DFT results

When Sr3ZnTa2O9 (P-3m1) is calculated with hybrid DFT (HSE06), the volume per atom is 12.9 A^3/atom.
When KLaTiO4 (P4/nmm) is calculated with hybrid DFT (HSE06), the calculated smallest direct gap is 4.27 eV. Experiment gives KLaTiO4 (P4/nmm) a band gap of 4.09 eV (powder).
We ran DFT (r2SCAN) on PrNi2Ge2 (I4/mmm) and found that its bulk elastic modulus is 120 GPa.
When Mn2NiPtSb2 (R3m) is calculated with DFT (r2SCAN), the bulk elastic modulus is 114 GPa.
We ran DFT-PBEsol on CrTa11N12 (R32) and found that its volume per atom is 10.4 A^3/atom.
When the (100) surface of Bi5Nb3O15 (Pnc2) is calculated with r2SCAN+rVV10 (remark: from the mean of two faces 0.6 eV apart; the crystal distorts in a learned potential), the semilocal EA is 3.51 eV and the E_vac − E_VBM (semilocal DFT) is 5.22 eV.
We ran DFT (r2SCAN) on W24Mo7Sn (Fm-3m) and found that its volume per atom is 16.0 A^3/atom.
When Ca5Au2Sb (I4/mcm) is calculated with r2SCAN+rVV10, the volume per atom is 28.4 A^3/atom.
When Ca24RhRu5O36 (P-3) is calculated with DFT (r2SCAN), the density ρ is 4.26 g/cc, the energy relative to competing phases is 14 meV atom⁻¹ and the cohesion energy is 5.55 eV atom⁻¹.
When Y2Sc2O (P4/mmm) is calculated with r2SCAN+rVV10, the volume per atom is 21.6 A^3/atom.
We ran the study of a defect (r2SCAN, against HSE06's band edges) on an interstitial F atom in hexagonal Dy2O3 and found that its defect formation energy for a midgap Fermi level, minimized over the allowed atomic chemical potentials is 0.69 eV and its interstitial formation energy at mid-gap (elemental reference) is -2.97 eV.
We ran a calculation of effective masses (r2SCAN on HSE06's structure, without spin-orbit coupling) on Mg4HgS5 (Cmc21) and found that its energy separation between the CBM and the opposite-spin conduction band edge is 0.00 eV, its energy separation to the next conduction band at the CBM is 0.95 eV, its closest approach in energy of the top valence band to the next lower band around the VBM is 0.00 eV, its lowest hole effective mass in any crystal direction is 1.48 m_e, its hole effective mass in the heaviest direction is 35.13 m_e and its energy separation between the VBM and the opposite-spin valence band edge is 0.00 eV.
When PaCu2Ga2 (I4/mmm) is calculated with DFT (r2SCAN), the volume per atom is 16.6 A^3/atom.
We ran DFT (r2SCAN) on Ca2SiS4 (Pnma) and found that its energy separation to the next conduction band at the CBM is 0.04 eV, its closest approach in energy of the top valence band to the next lower band around the VBM is 0.00 eV, its lowest hole effective mass in any crystal direction is 1.02 m_e, its hole effective mass in the heaviest direction is 23.9 m_e, its energy separation between the VBM and the opposite-spin valence band edge is 0.00 eV and its separation ΔE between the top valence band and the next lower band at the hole band edge is 0.03 eV.
We ran DFT (r2SCAN) on AgCu2SbSe4 (I-42m) and found that its volume per atom is 24.2 A^3/atom.
When HgCd3 (P63/mmc) is calculated with r2SCAN+rVV10, the G-modulus is 15 GPa and the Young's modulus of elasticity is 41 GPa.
We ran DFT (r2SCAN) on MgZnGe (F-43m) and found that its density ρ is 4.85 g/cc, its energy relative to competing phases is 92 meV atom⁻¹, its cohesion energy is 2.44 eV atom⁻¹ and its DOS at EF is 0.14 per eV per atom.
When the (10-10) surface of Fe3Co4Ge2 (P-3m1) is calculated with RPBE, the E_surf is 1.71 J/m^2.
We ran r2SCAN+D4 on MoSeS (P-3m1) and found that its exfoliation energy per unit area is 20.2 meV/Å^2 and its E_exf (no vdW term) is 2.92 meV/Å^2.
We ran DFT (r2SCAN) on KCrO2 (R-3m) and found that its formation energy per atom is -2.15 eV atom⁻¹.
We ran DFT (r2SCAN) on ErNi4B (P6/mmm) (remark: 4f moments left out) and found that its net spin moment is 0.00 μ_B/atom. Experiment gives it a saturation moment per atom of 1.283 μB (polycrystal, magnetization).
We ran r2SCAN+rVV10 on Na2ReBr6 (P-31m) and found that its net spin moment is 0.00 μ_B/atom.
We ran DFT (r2SCAN) on GdPt2Zn3 (20-21) (P6/mmm) and found that its E_surf is 1.40 J/m^2.
We ran r2SCAN+U on BaMn2Fe4O11 (P63/mmc) and found that its formation energy per atom is -1.92 eV atom⁻¹.
We ran DFT (r2SCAN) on Gd6FeBi2 (P-62m) and found that its volume per atom is 29.1 A^3/atom. In experiments on Gd6FeBi2 (P-62m), the volume is 28.44 Å³/atom (120 K, diffraction).
We ran r2SCAN+rVV10 on KCuTiTe3 (P21/m) and found that its formation energy per atom is -0.81 eV atom⁻¹.
We ran r2SCAN+rVV10 on Mg2Sn2Sb3P (100) (C2) and found that its E_surf is 0.65 J/m^2.
When m-LaVO4 is calculated with DFT (r2SCAN), the density ρ is 5.04 g/cc, the energy relative to competing phases is 10 meV atom⁻¹ and the cohesion energy is 6.60 eV atom⁻¹.
We ran DD-r2SCANH with spin-orbit coupling on La2Si3O9 (P63/m) and found that its offset of the lowest direct gap above the band gap computed with DD-r²SCANH is 0.25 eV.
When zinc-blende AlAs (F-43m) is calculated with a search for surface states (r2SCAN+rVV10), the calculated extent of unoccupied surface states into the band gap is 0.47 eV, the calculated in-gap extent of occupied surface states above the bulk VBM is 0.00 eV and the calculated combined extension of occupied and unoccupied surface states into the gap is 0.47 eV.
We ran HSEsol on CrVO4-type InPO4 (Cmcm) and found that its volume per atom is 11.9 A^3/atom. Experimentally, InPO4 (Cmcm) has a volume of 11.75 Å³/atom (diffraction).
When ZrMnSi (Pnma) is calculated with DFT (r2SCAN), the calculated energy band gap is 0.00 eV.